DFT results

## Al2NP in Ima2
PBEsol results
volume: 14.9 Å³/atom

## ZrWMo2N4 in P2/m, at 3 GPa
r²SCAN results
volume: 10.5 Å³/atom

## honeycomb IrNa2O3, +2.4% [010] uniaxial strain
PBEsol results
volume: 11.4 Å³/atom

## Ir2AgCuAl12 in P3m1, at 10 GPa
r²SCAN results
volume: 14.6 Å³/atom

## TiZrPb2O6 in P4mm
PBEsol results
volume: 13.5 Å³/atom

## CdHgS2 in P4/mmm
PET-OMAD-S (machine-learned potential) results
volume: 20.0 Å³/atom

## Mo3ReS7Te in Cm
PBE+D3(BJ) results
volume: 17.9 Å³/atom

## Li3Te4TaO12 in P1, biaxially strained by -0.75% in the (001) plane
PBE results
volume: 14.5 Å³/atom

## TlCl in Pm-3m
LDA results
volume: 25.6 Å³/atom
lab value: volume 29.68 Å³/atom (diffraction)

## Zn4MgO5 in I-4m2, biaxially strained by +3% in the (110) plane
rigid-ion Morse (force field) results
volume: 11.8 Å³/atom

## AlGaAs2 in P3m1
r²SCAN+D4 results
volume: 22.6 Å³/atom

## SrSn2As2 in R-3m
PBEsol results
volume: 27.1 Å³/atom
lab value: volume 27.27 Å³/atom (diffraction)

## HgCr2S4 in Fd-3m, +1.5% uniaxial strain along [001]
PBEsol results
volume: 18.8 Å³/atom

## Ga4Te3S in P3m1, biaxially strained by -2% in the (0001) plane
PBE+D3 results
volume: 28.0 Å³/atom

## MoNbSe4 in Cm, +0.75% [100] uniaxial strain
rev-vdW-DF2 results
volume: 21.0 Å³/atom

## Zr2HfGeO8 in Amm2, under an applied pressure of 6 GPa
PET-OMat-S+D3(BJ) (machine-learned potential) results
volume: 10.7 Å³/atom

## Mg3ZnO4 in Pm-3m, at 10 GPa
PBEsol results
volume: 9.0 Å³/atom

## NaInO in P4/mmm
PBEsol results
volume: 16.6 Å³/atom

## Bi2Cu3Ag3 in Pmm2, biaxially strained by -3% in the (001) plane
vdW-DF-cx results
volume: 18.0 Å³/atom

## Cu2RuNiCo4 in P2/m
PBEsol results
volume: 11.1 Å³/atom

## Pd2SnGe in Pmn21, -2% uniaxial strain along [100]
r²SCAN results
volume: 17.7 Å³/atom

## AlSc2BN4 in Cm
PET-MAD-S 1.6 (machine-learned potential) results
volume: 11.2 Å³/atom

## Bi2Te3 in R-3m, biaxially strained by -0.75% in the (0001) plane
PBE+D3(BJ) results
volume: 33.2 Å³/atom
lab value: unstrained Bi2Te3 (R-3m): volume 33.87 Å³/atom (diffraction)

## GaIn4P3Sb2 in R3m
LAK results
volume: 29.6 Å³/atom

## CaSeO4 in I41/a
PBEsol results
volume: 12.3 Å³/atom

## Al2InScO6 in P-3m1
MACE-MPA-0 (machine-learned potential) results
volume: 10.9 Å³/atom

## SnMo6S8 Chevrel phase, +1.6% [0001] uniaxial strain
PBEsol results
volume: 18.0 Å³/atom
lab value: unstrained SnMo6S8 (R-3): volume 18.54 Å³/atom (diffraction)

## FeCl3 in Pm-3m, at 8 GPa
SevenNet-0 (machine-learned potential) results
volume: 20.4 Å³/atom
lab value: FeCl3 (R-3) at ambient pressure: volume 23.12 Å³/atom (diffraction)

## FeCo in Pm-3m, +1% [111] uniaxial strain
PBEsol results
volume: 11.0 Å³/atom
lab value: unstrained FeCo (Pm-3m): volume 11.66 Å³/atom (diffraction)

## Cr5Te8 in P-3m1
PBE results
volume: 25.3 Å³/atom

## Ti3HfO8 in C2/m
r²SCAN results
volume: 10.9 Å³/atom

## sulvanite-type TaCu3Se4, -0.5% [111] uniaxial strain
PET-OMat-S (machine-learned potential) results
volume: 23.3 Å³/atom